Simulation summary

crystal	symmetry	system	experimental value	theory	remark	result
Cu2CoS2	I-4m2, no. 119	-	-	r2SCAN+rVV10	-	energy of formation -0.23 eV/atom
RbKSiF6	P63mc, no. 186	-	-	r²SCAN	-	electronic permittivity by r2SCAN 1.93
YRh2B2C	I4/mmm, no. 139	spin-paired calculation	-	r²SCAN	-	density 7.42 g/cm³; cohesive energy 6.51 eV/atom; states at Fermi level 0.334 per eV per atom
BaPbTi2O6	P4mm, no. 99	-	-	r²SCAN	-	density 6.99 g/cm³; cohesive energy 6.09 eV/atom
LiSrN	P42/mmc, no. 131	-	-	r²SCAN	-	volume 18.0 Å³/atom
Cs2RbYI6	Fm-3m, no. 225	-	-	r²SCAN	-	volume 53.8 Å³/atom
Mn2Co2N	P4/mmm, no. 123	double counting: fixed, kelvin: 600	-	PBEsol+DMFT at 600 K with a fixed double counting, paramagnetic	-	paramagnet's gap by DMFT 0.0 eV; paramagnet's largest lasting local moment along one axis by DMFT 3.3 μB; largest instantaneous local moment along one axis by DMFT 3.53 μB
BaLu2O4	Pnma, no. 62	-	-	G0W0 with the Wannier-Mott model (from r2SCAN)	-	energy of the lowest direct exciton by G0W0 and the Bethe-Salpeter equation 5.05 eV
Cs3Rb4K2As3	P-3m1, no. 164	-	-	HSE	-	bulk modulus in HSE06 14 GPa; shear modulus in HSE06 7 GPa; Young's modulus in HSE06 17 GPa
tetragonal europium orthoniobate	-	-	EuNbO4 (monoclinic fergusonite, C2/c): band gap = 4.73 eV (powder, UV-vis diffuse reflectance)	HSE	-	computed least direct gap 3.44 eV; density 6.66 g/cm³
Ag2SrSiS4	I-42m, no. 121	-	density = 4.379 g/cm³ (tetragonal, X-ray density)	HSE	-	computed least direct gap 2.44 eV; density 4.30 g/cm³; energy above competing phases -25 meV/atom
CsAsO3	C2221, no. 20	-	-	r²SCAN	-	electronic permittivity by r2SCAN 2.55
BaFeNiAs2	P4/nmm, no. 129	-	-	GGA-PBE	-	largest atomic moment 1.97 μB; magnetisation 0.00 T; size of the spin polarisation at Fermi level 0.0 %; lead of parallel spins over the best other order -61 meV per magnetic atom
CeBeB5	I4/mmm, no. 139	-	-	r²SCAN	-	net moment 0.00 μB/atom
CdNiF5	C2/c	-	-	a study of an altermagnet's splitting in HSE06 (with r2SCAN+U's k-mesh correction)	from a coarse k-mesh	mean altermagnetic splitting in HSE06 0.027 eV
TlBiFeO3Cl	P4/nmm, no. 129	-	-	r2SCAN+U	-	largest atomic moment 3.66 μB; magnetisation 0.00 T; lead of parallel spins over the best other order -100 meV per magnetic atom
SbPO2F4	P-1, no. 2	-	-	r2SCAN+D4	-	energy of formation -2.46 eV/atom
CoSi(PO4)2	C2, no. 5	-	-	r²SCAN	-	shear modulus 21.8 GPa; Young's modulus 47 GPa
BaAl2Si2O8	P-3	-	-	HSE	-	computed least direct gap 6.88 eV
BaCuBi	P63/mmc, no. 194	-	-	HSE	-	energy of formation -0.73 eV/atom
SrFe3O4	Pm-3n	-	-	r2SCAN+U	-	volume 12.4 Å³/atom
BPN2F2	P21, no. 4	-	-	r²SCAN	-	volume 11.3 Å³/atom
HoAl3	Pm-3m, no. 221	-	-	GGA-PBE	-	bulk modulus 78 GPa
NiTiIrO6	P312, no. 149	-	-	r2SCAN+U	-	energy of formation -1.66 eV/atom